First-principles data

HfTiGe2Si2 (F222)
functional: CHGNet 0.3.0 (machine-learned potential)
volume: 16.5 A^3/atom

Ni6MgP4 (P-6m2)
functional: DFT-PBE
volume: 12.0 A^3/atom

ordered Sn0.25Ge0.75 (P63mc), -0.5% biaxial strain in the (0001) plane
functional: MACE-MPA-0 (machine-learned potential)
volume: 26.2 A^3/atom

MgPd (R-3m)
functional: PET-MAD-S 1.6 (machine-learned potential)
volume: 16.3 A^3/atom
experimental value: MgPd (Pm-3m): volume = 15.19 Å³/atom (diffraction)

SnNiP2O8 (Pmc21)
functional: PBE+U
volume: 12.1 A^3/atom

ordered Cd0.5Zn0.5Te (R3m), -1% uniaxial strain along [11-20]
functional: DFT-PBE
volume: 32.7 A^3/atom

ordered Mg0.5Zn0.5O (R-3m), -0.8% uniaxial strain along [1-100]
functional: PET-OMat-S (machine-learned potential)
volume: 9.9 A^3/atom

NbSi4C5 (I-4m2)
functional: DFT-PBE
volume: 11.3 A^3/atom

In2AgAu2 (P3m1)
functional: DFT (LDA)
volume: 19.4 A^3/atom

WSeTe (P-6m2)
functional: PBE+D3(BJ)
volume: 22.0 A^3/atom

tetragonal PbTiO3 (P4mm)
functional: DFT-PBE
remark: doubtful: it relaxed to a cell whose proportions differ from the given one's by over 8%
volume: 14.1 A^3/atom
experimental value: volume = 12.63 Å³/atom (diffraction)

CuPt-ordered InP0.5As0.5
functional: DFT-PBEsol
volume: 26.6 A^3/atom